- 2H-copper indium oxide, under biaxial strain of +3.6% in the (0001) plane: r2SCAN+D3(BJ) V/N 14.2 Å³ per atom [experimental value: unstrained CuInO2 (R-3m): volume 13.60 Å³/atom (diffraction)]
- scandium aluminate (#12): PBE V/N 10.7 Å³ per atom [experimental value: ScAlO3 (Pnma): volume 9.30 Å³/atom (293 K, diffraction)]
- Ba$_{4}$Cr$_{2}$MoO$_{12}$W (#139): LDA (remark: not the ground state) V/N 12.2 Å³ per atom
- zinc-blende cadmium telluride, +2.4% strain applied along the [001] axis: rSCAN V/N 35.5 Å³ per atom [experimental value: unstrained CdTe (F-43m): volume 34.01 Å³/atom (diffraction)]
- AlAsGaSb (#160): PET-OMat-S (machine-learned potential) V/N 26.7 Å³ per atom
- Ca$_{2}$MgSn$_{2}$Sr (#31): PBE V/N 33.6 Å³ per atom
- ScLaTiAlO6 (R3): LDA V/N 11.0 Å³ per atom
- RbVFeO6 (Imma): LDA V/N 12.4 Å³ per atom
- cadmium diarsenide (#98): PBEsol V/N 24.5 Å³ per atom
- ScSi$_{4}$Zr$_{3}$ (#44): PBE V/N 17.7 Å³ per atom
- CNTi$_{4}$ (#119), under biaxial strain of -1% in the (001) plane: rSCAN V/N 12.8 Å³ per atom
- O$_{6}$SnSr$_{2}$Ti (#123): rigid-ion Morse (force field) V/N 12.8 Å³ per atom
- CHfNTa (#156): PBEsol V/N 11.2 Å³ per atom
- SnSi2O6 (C2/c), -1% biaxial strain in the (100) plane: SevenNet-0 (machine-learned potential) V/N 12.4 Å³ per atom
- Cd$_{2}$CrO$_{4}$ (#69): CHGNet 0.3.0 (machine-learned potential) (remark: not the ground state; doubtful: it relaxed to a cell whose proportions differ from the given one's by over 8%) V/N 12.1 Å³ per atom
- MgTi2O4 (Fd-3m), -1% biaxial strain in the (001) plane: MACE-MPA-0 (machine-learned potential) V/N 11.0 Å³ per atom